Calculated properties

Task: estimate the SevenNet-0 (machine-learned potential) result for the cesium rubidium tin bromide Cs2RbSn3Br9 (space group P-3m1).
Answer: highest phonon frequency at q = 0 for the cell used in the calculation 148.8 1/cm

Q: What does HSE give for α-PbO2-type TiO2?
A: The calculated largest Eg near the Fermi energy is 4.133 eV and the calculated gap between the highest occupied and lowest unoccupied levels is 4.133 eV.
Experiment gives TiO2 (Pbcn) an optical gap of 3.18 eV (nanostructure, roughly, taken as an indirect gap, at an unstated temperature, by EELS and diffuse reflectance, on a nanocrystalline powder).

Q: What does AM05 give for neutral In on the Sc site (InSc) (site 2 of 3) in indium gallium scandium nitride In4GaSc3N8 (space group P3m1) (relative to the pure elements, supercell of 48 atoms) (remark: doubtful: it includes the strain energy of another functional's geometry)?
A: The formation energy E_f is 3.58 eV.

Q: What does optB86b-vdW give for Sn substituting for Sb in AsSbSe3 (space group Pnma) (1 in 8) (remark: doubtful: it includes the strain energy of another functional's geometry)?
A: The ΔE_sub is 0.03 eV.